Calculated properties

HSEsol run on Al2InN3 (P-3m1, no. 164), at the lattice parameters of Sc2InN3 finished: theoretical energy band gap = 2.05 eV
PW91 run on rock-salt BaS (Fm-3m) finished: theoretical energy band gap = 2.16 eV; vs observed: band gap = 4.0 eV
PBE+D3(BJ) run on cristobalite-type BPO4 (I-4) finished: theoretical energy band gap = 7.41 eV
GW (G0W0@PBE) run on zinc-blende gallium arsenide, under biaxial strain of -1.5% in the (111) plane finished: theoretical energy band gap = 1.33 eV; vs observed: unstrained GaAs (F-43m): band gap = 1.4 eV (300 K)
rVV10 run on copper (Fm-3m, no. 225), under biaxial strain of -0.8% in the (001) plane finished: theoretical energy band gap = 0.00 eV; vs observed: unstrained Cu (Fm-3m): band gap = 0 eV (a metal, no gap)
HSE run on potassium calcium fluoride (Pm-3m, no. 221) finished: theoretical energy band gap = 8.33 eV; vs observed: KCaF3 (Pnma): band gap = 10.86 eV
GW (G0W0@PBEsol) run on BN (Fmm2), +0.5% biaxial strain in the (010) plane finished: theoretical energy band gap = 4.98 eV; vs observed: unstrained BN (hexagonal, P63/mmc): band gap = 6.4 eV (approximate)
GGA-PBEsol run on La2BiSb (P4/mmm, no. 123) finished: theoretical energy band gap = 0.00 eV
HSE06@PBE run on 2H-tin disulfide, under biaxial strain of +0.8% in the (0001) plane finished: theoretical energy band gap = 1.94 eV; vs observed: unstrained SnS2 (P-3m1): band gap = 2.31 eV
LDA run on Na3Y2LuS6 (C2/m) finished: theoretical energy band gap = 1.97 eV
LDA run on ScInN2 (R3m, no. 160) finished: theoretical energy band gap = 1.32 eV
GGA-PBEsol run on zinc-blende AlAs (F-43m) finished: theoretical energy band gap = 1.34 eV; vs observed: band gap = 2.16 eV
WC run on zinc-blende BeS (F-43m), at 6 GPa finished: theoretical energy band gap = 2.79 eV; vs observed: BeS (F-43m) at ambient pressure: band gap = 5.5 eV
rev-vdW-DF2 run on AlBNAs (R3m, no. 160), at p = 4 GPa finished: theoretical energy band gap = 0.25 eV
GW (G0W0@PBE) run on zinc-blende ZnSe (F-43m) finished: theoretical energy band gap = 2.39 eV; vs observed: band gap = 2.67 eV (300 K, direct)
GW (G0W0@PBE) run on NaCl-type strontium sulfide, +0.5% strain applied along the [001] axis finished: theoretical energy band gap = 3.88 eV; vs observed: unstrained SrS (rock salt, Fm-3m): band gap = 4.3 eV (indirect)
GGA-PBEsol run on InAl2BN4 (P-42m, no. 111), [001] axis strained by +2%, remaining dimensions unchanged finished: theoretical energy band gap = 1.94 eV
HSE run on SnSi3 (P3m1, no. 156) finished: theoretical energy band gap = 0.68 eV
GGA-PBEsol run on ZnMg2N2 (P-3m1, no. 164) finished: theoretical energy band gap = 0.75 eV
mBJ run on CuAu-type InGaP2 finished: theoretical energy band gap = 2.01 eV; vs observed: InGaP2 (alloy, F-43m): band gap = 1.9 eV (295 K)
LDA run on NaCl-type calcium selenide finished: theoretical energy band gap = 1.71 eV; vs observed: band gap = 3.85 eV (NaCl type, single crystal, 2 K, indirect, X conduction band to Γ valence band)
revPBE run on zinc-blende gallium phosphide, under biaxial strain of +1.2% in the (001) plane finished: theoretical energy band gap = 1.47 eV; vs observed: GaP (F-43m): band gap = 2.24 eV (p-type)
HSE06@PBE run on SrGaGeH (P3m1) finished: theoretical energy band gap = 1.05 eV
LDA run on rhombohedral Al4C3 (R-3m), -2.4% biaxial strain in the (0001) plane, other dimensions held finished: theoretical energy band gap = 1.23 eV; vs observed: unstrained Al4C3 (R-3m): band gap = 3.0 eV (approximate value)